{"compound": "hollandite-type V4RbO8", "system": "neutral oxygen-site vacancy (v_O)", "method": "r2SCAN", "change in total supercell magnetisation on introducing a vacancy [μ_B]": 2}
{"compound": "Hf2BBi", "space_group": "P6_3/mmc", "method": "r2SCAN", "modulus of rigidity [GPa]": 61, "Young's modulus [GPa]": 156}
{"compound": "NbHf3O", "space_group": "Pm-3m", "method": "r2SCAN", "D_calc [g/cm^3]": 12.24, "signed distance to the hull of all other phases (positive above) [meV/atom]": 80, "crystal binding energy relative to isolated atoms [eV/atom]": 6.81, "DOS at the Fermi level [per eV per atom]": 0.48}
{"compound": "CdCu2GeSeS3", "space_group": "Pmn2_1", "method": "HSE06", "computed bandgap [eV]": 1.5}
{"compound": "La2KSe3", "space_group": "P-3m1", "method": "r²SCAN+rVV10", "V/N [Å³ per atom]": 30}
{"compound": "Bi3In3Zr10", "space_group": "P-62m", "method": "r2SCAN", "V/N [Å³ per atom]": 23}
{"compound": "cadmium orthophosphate", "space_group": "P2_1/c", "experimental value": "Cd3(PO4)2 (Cmce): volume = 12.59 Å³/atom (diffraction)", "method": "r2SCAN", "V/N [Å³ per atom]": 13}
{"compound": "Al2Zn3Te6", "space_group": "R3", "method": "HSE06", "formation enthalpy [eV/atom]": -0.6}
{"compound": "m-disilver dimolybdate", "method": "r2SCAN", "bulk elastic modulus [GPa]": 66}
{"compound": "Be2CdTe3", "space_group": "Fdd2", "method": "r²SCAN+rVV10", "interband spacing to the next-higher band at the electron band edge [eV]": 0.23, "minimum energy spacing between the highest and second-highest valence bands near the band edge [eV]": 0.00, "effective hole mass mh* along the direction of smallest mass [m₀]": 0.31, "largest principal effective mass of holes [m₀]": 1.44, "splitting between the spin-up and spin-down valence band maxima [eV]": 0.00, "energy separation between the highest and second-highest valence bands at the VBM k-point [eV]": 0.04}
{"compound": "fresnoite (TiBa2Si2O8)", "experimental value": "density = 4.43 g/cm³ (fresnoite)", "method": "HSE06", "computed Eg^dir [eV]": 6.00, "D_calc [g/cm^3]": 4.39, "signed distance to the hull of all other phases (positive above) [meV/atom]": -12}
{"compound": "Ga2Sc6N(100) slab", "space_group": "Fm-3m", "method": "r2SCAN", "r2SCAN molecular adsorption energy of H2 [eV]": -0.18}
{"compound": "NiAs-type scandium monotelluride(10-10) slab", "method": "r2SCAN", "surface energy γ [J/m^2]": 0.6}
{"compound": "La3Al2O7", "space_group": "I4/mmm", "method": "r2SCAN", "formation enthalpy [eV/atom]": -3.5}
{"compound": "A15 RhNb3(111) slab", "method": "r²SCAN+rVV10", "surface energy γ [J/m^2]": 3.0}
{"compound": "V8ZnCa7O16", "space_group": "C2/m", "method": "HSE06", "formation enthalpy [eV/atom]": -2.6}